{"formula": "Hf5BN4", "sg": "I4/m", "case": "Ge as a dilute alloying solute", "xc": "DFT (PBEsol)", "enthalpy of solution of Ge substituting for N [eV]": 2.17, "N-site substitutional solution enthalpy of Ge at solute saturation [eV]": 3.90, "relaxation volume of Ge on the N site [Å3]": 14.9}
{"formula": "HfPtZn(2 1 0) surface", "sg": "Pnma", "xc": "DFT (PBEsol)", "surface energy γ [J/m^2]": 1.6}
{"formula": "AgIn2AsTe2", "sg": "I-4m2", "xc": "QSGW", "QSGW direct band gap [eV]": 0.74}
{"formula": "NiSi (nickel monosilicide)", "sg": "Pmmn", "case": "(1 1 0)-oriented surface, spin-restricted", "xc": "DFT (r2SCAN)", "work function [eV]": 4.8, "measured": "NiSi (Pnma): work function 4.82 eV"}
{"formula": "C6N4S2Cl2", "sg": "P2_1/c", "case": "P on the S site (P_S)", "xc": "the study of a defect (r2SCAN+rVV10, against HSE06's band edges)", "formation energy of the defect with the Fermi level at mid-gap, under growth conditions that favour it [eV]": 3.12}
{"formula": "Mg3Au", "sg": "P-3c1", "xc": "DFT (r2SCAN)", "net magnetization [Bohr magnetons per atom]": 0.0}
{"formula": "MnFeGa2", "sg": "I4/mmm", "xc": "DFT (r2SCAN)", "ρ [g/cm³]": 7.71, "formation energy ΔE_cp relative to the most competing phases [meV per atom]": 10, "E_coh per atom [eV/atom]": 3.56, "density of states at the Fermi energy [per eV per atom]": 0.52}
{"formula": "zinc-blende cadmium sulfide", "sg": "F-43m", "xc": "DFT (r2SCAN)", "remark": "no self-trapped carrier was found", "self-trapping energy for holes [eV]": 0.00}
{"formula": "HfZnAl2(1 1 1) surface", "sg": "P4/mmm", "xc": "RPBE", "remark": "on (111), C next to Al, O to Al and Hf", "final-state energy E_FS for CO2 dissociation (adjacent fragments, RPBE) [eV]": -1.01}
{"formula": "HfNiBi", "sg": "F-43m", "case": "spin-restricted", "xc": "DFT (r2SCAN)", "ρ [g/cm³]": 12.35, "E_coh per atom [eV/atom]": 4.67, "density of states at the Fermi energy [per eV per atom]": 0.558}
{"formula": "LaPdSb2", "sg": "P4/nmm", "case": "compare: mixture", "xc": "BEEF-vdW against the same mixture relaxed again", "BEEF-vdW energy relative to the mixture of competing phases [meV per atom]": -23}
{"formula": "Ti4MoRe5", "sg": "P4/mmm", "xc": "DFT (r2SCAN)", "ρ [g/cm³]": 13.48, "formation energy ΔE_cp relative to the most competing phases [meV per atom]": 34, "E_coh per atom [eV/atom]": 6.61, "density of states at the Fermi energy [per eV per atom]": 0.59}
{"formula": "Ag2SiS3", "sg": "P21/c", "xc": "hybrid DFT (HSE06)", "theoretical minimum direct band gap [eV]": 2.71}
{"formula": "Sc36Ru24Zn12C", "sg": "Fmm2", "case": "spin-restricted", "xc": "DFT (r2SCAN)", "cell volume per atom [Å^3/atom]": 17}
{"formula": "olivine-type Mg2SnSe4", "xc": "r2SCAN+rVV10", "net magnetization [Bohr magnetons per atom]": 0.0}
{"formula": "KYSiS4", "sg": "P2_1", "xc": "G0W0 with spin-orbit coupling", "theoretical energy gap [eV]": 4.7}
{"formula": "Ba2CoWO6(1 0 0) surface", "sg": "Fm-3m", "xc": "DFT (r2SCAN)", "surface energy γ [J/m^2]": 1.2}
{"formula": "MnNi4", "sg": "Cmmm", "xc": "DFT (r2SCAN)", "elastic shear modulus [GPa]": 100, "Young's modulus (Y) [GPa]": 256, "measured": "MnNi4 (alloy, Fm-3m): Young's modulus 191 GPa (nanoindentation)"}
{"formula": "Sn3Te4", "sg": "R-3m", "xc": "r2SCAN+rVV10", "ρ [g/cm³]": 6.41, "formation energy ΔE_cp relative to the most competing phases [meV per atom]": 0, "E_coh per atom [eV/atom]": 3.13, "density of states at the Fermi energy [per eV per atom]": 0.56}
{"formula": "ZnZrF6 (zinc hexafluorozirconate)", "sg": "R-3", "xc": "DFT (r2SCAN)", "elastic shear modulus [GPa]": 22, "Young's modulus (Y) [GPa]": 42}
{"formula": "La2Au", "sg": "Pnma", "xc": "DFT (r2SCAN)", "ρ [g/cm³]": 8.58, "formation energy ΔE_cp relative to the most competing phases [meV per atom]": -13, "E_coh per atom [eV/atom]": 4.39, "density of states at the Fermi energy [per eV per atom]": 0.89}
{"formula": "Ti5SiSb2", "sg": "I4/mcm", "case": "(100) surface", "xc": "the study of adsorption in HSE06 (starting from r2SCAN's structures)", "ΔE_H* (HSE06) [eV]": -1.289, "CO adsorption energy (HSE06) [eV]": -3.28, "ΔE_ads(H) − ΔE_ads(CO) (HSE06) [eV]": 1.99}
{"formula": "AgCdInSe3", "sg": "Cm", "xc": "DD-RSH-CAM with spin-orbit coupling", "theoretical DD-RSH-CAM direct–fundamental gap difference E_g,dir − E_g [eV]": 0.00}
{"formula": "thortveitite-type scandium disilicate", "xc": "G0W0 from r2SCAN", "theoretical fundamental band gap from G₀W₀ [eV]": 7.83}